How well do first-principles methods describe Sr2TcO4 (I4/mmm)?

Lattice constant a
- calculated, DFT (r2SCAN): 3.85 Å
- measured: 3.902 Å (X-ray powder diffraction)

Lattice constant c
- calculated, DFT (r2SCAN): 12.95 Å
- measured: 12.72 Å (X-ray powder diffraction)